First-principles data

Li₂NiSiO₄ (lithium nickel silicate) (space group Pmn2₁, orthorhombic) by r2SCAN meta-GGA => E_f -2.3 eV atom⁻¹
barium niobium oxide Ba₃Nb₂O₇ (space group I4/mmm, tetragonal) by r2SCAN meta-GGA => shear elastic modulus 70 GPa, E 179 GPa
chalcopyrite silver gallium diselenide by r²SCANh => net magnetic moment μ 0.0 μB/atom
magnesium mercury selenide Mg₂HgSe₃ (space group Cc, monoclinic) by r2SCAN meta-GGA => hydrogenic donor binding energy 27.5 meV, effective Bohr radius of a hydrogenic donor 25.9 Å, static dielectric constant for point-charge screening 10.2
Ca2Au6Sb (space group P-3) by r2SCAN meta-GGA => bulk modulus K 88 GPa
lead magnesium cadmium telluride PbMg₁₂Cd₃Te₁₆ (space group I4̄3m, cubic) by HSEsol => computed band gap in the presence of spin-orbit coupling 2.09 eV, density 4.40 g/cm³, energy above the convex hull of competing phases 27 meV/atom
BaC₄O₄ (barium squarate) (space group I4/mcm, tetragonal) by r2SCAN meta-GGA => shear elastic modulus 20 GPa, E 52 GPa
MgSO₄·H₂O (space group C2/c, monoclinic) by HSE06 hybrid DFT => bulk modulus K at the HSE06 level 54 GPa, modulus of rigidity from HSE06 34 GPa, Young's modulus E from the HSE06 hybrid functional 83 GPa; vs expt.: bulk modulus = 48.1 GPa (high-pressure XRD)
intermetallic Ti₂VPd (102) surface (space group P4/mmm, tetragonal) by r2SCAN meta-GGA => surface formation energy 2.1 J/m²
AlCuGeTe₄ (space group I4̄, tetragonal) by HSE06+D3 => E_f -0.3 eV atom⁻¹
ordered In₀.₇₅Al₀.₂₅P (space group P4̄3m, cubic) by r²SCANh => net magnetic moment μ 0.0 μB/atom
intermetallic Fe₇Ga (space group I4/mmm, tetragonal) by r2SCAN meta-GGA => E_f -0.1 eV atom⁻¹